compound, symmetry, system, theory, remark, result, experimental value
Al2AsP, "C222, orthorhombic", -, PET-OMat-S (machine-learned potential), -, volume 22.1 Å³/atom, -
Sr3Al2As3P, "C2, monoclinic", -, PBEsol, -, electron effective mass 0.65 m_0, -
Cd5S2Se2Te, "Imm2, orthorhombic", -, LDA, -, volume 27.3 Å³/atom, -
Na6B2AsP3, R3, -, PBEsol, -, m_h* (harmonic average over directions) 0.701 m_0; arithmetic mean of the Voigt and Reuss shear moduli 11.34 GPa; Hill Young's modulus E_H 29.74 GPa; Voigt-Reuss-Hill Poisson ratio ν_VRH 0.312; longitudinal sound velocity v_l (polycrystalline) 4.552 km s⁻¹, -
NbRh3, Pm-3m, -2% biaxial strain in the (111) plane, HSE06, -, volume 13.8 Å³/atom, unstrained NbRh3 (Pm-3m): volume = 14.43 Å³/atom (diffraction)
MoRu2IrAl2, I4mm, -, r2SCAN, doubtful, "energy of mixing ΔE_mix (reference states: MoIr3Al2 and MoRu3Al2, both in space group P4/mmm) -22.26 meV atom⁻¹", -
VNi5, C2/m, -, optB86b-vdW, doubtful: it includes the strain energy of another functional's geometry, E_f -0.18 eV atom⁻¹, -
silver telluride, "P63/mmc, hexagonal", -, PET-OMAD-S (machine-learned potential), without LO-TO splitting, highest Γ-point phonon frequency 150 cm^-1, -
RbAlPH, "P63mc, hexagonal", (0001) in-plane biaxial strain of +3%, B3LYP+SOC, -, wavenumber of the lowest-lying optical phonon at the Brillouin zone centre (negative if imaginary) 56.88 cm^-1, -
CuHg2GaSe3S, "P1, triclinic", -, r2SCAN, -, E_f -0.43 eV atom⁻¹, -
MoW3, "Immm, orthorhombic", (010) in-plane biaxial strain of -1%, HSE06, -, average DOS within approximately ±0.2 eV of the Fermi level 0.345 states/eV per atom; ⟨v_F⟩ 8.730 10⁵ m/s; elastic strain energy 5.638 meV atom⁻¹; mean in-plane stress (negative in compression) -6.000 GPa, -
MgB2SeS3, "Cm, monoclinic", -, r2SCAN, -, average high-frequency dielectric constant 5.270; isotropically averaged refractive index n(λ → ∞) 2.296, -
MnRh2Al3, P4/mmm, -1.5% biaxial strain in the (001) plane, PBEsol, -, theoretical band gap 0.00 eV, -
MgZnSSe, "P4/mmm, tetragonal", -, HSE06, without LO-TO splitting, highest Γ-point phonon frequency 257 cm^-1, -
Cd2I3Cl3, "C2, monoclinic", (001) in-plane biaxial strain of +1%, PBEsol, -, unit-cell edge length a 12.74 angstrom; length of lattice vector b 6.545 angstrom; c 10.23 angstrom; crystal density 3.461 g/cc; mean nearest-neighbor separation 2.572 angstrom; shortest center-to-vertex distance in the Cl coordination polyhedron 2.489 angstrom, -
W2Co3Al, "Cmmm, orthorhombic", -, r2SCAN, -, wavenumber of the lowest-lying optical phonon at the Brillouin zone centre (negative if imaginary) 63.59 cm^-1, -
GaAl5P5Sb, "P3m1, trigonal", -, mBEEF, -, volume 21.7 Å³/atom, -
Pt5S3Se5Te2, "P3m1, trigonal", at 8 GPa, rVV10, -, average DOS within approximately ±0.4 eV of the Fermi level 0.300 states/eV per atom, -
Ba2SrCa3Mg6, "C2/m, monoclinic", -, HISS+SOC, -, volume 36.3 Å³/atom, -
CdZnSeTe, "P3m1, trigonal", (0001) in-plane biaxial strain of -1.5%, r2SCAN, -, elastic strain energy 3.632 meV atom⁻¹; mean in-plane stress (negative in compression) -1.377 GPa, -
Kr, Pm-3n, at 1.5 GPa, optPBE-vdW, without LO-TO splitting, highest Γ-point phonon frequency 122 cm^-1, -
lithium hydrogen selenide, "Ama2, orthorhombic", -, HSE06, -, volume 18.4 Å³/atom, -
BaGaAlSe4, "P4/nbm, tetragonal", -, rVV10, -, theoretical band gap 1.84 eV, -
TlCdRhCl6, "P312, trigonal", (10-10) in-plane biaxial strain of -0.5%, PET-OMAD-S (machine-learned potential), -, volume 27.3 Å³/atom, -